Cs2AgTaS4 (Fddd): theory against experiment

Volume: calculated: HSEsol 31.52 Å³/atom; DFT-r2SCAN 33.3 Å³/atom; DFT-PBEsol 31.53 Å³/atom; r2SCAN+rVV10 31.81 Å³/atom; AM05 32.84 Å³/atom; MACE-MPA-0 (machine-learned potential) 34.5 Å³/atom; PET-OMAD-S (machine-learned potential) 31.45 Å³/atom; DFT-PBE 34.2 Å³/atom; PET-MAD-S 1.6 (machine-learned potential) 32.96 Å³/atom | expt.: 32.40 Å³/atom (diffraction)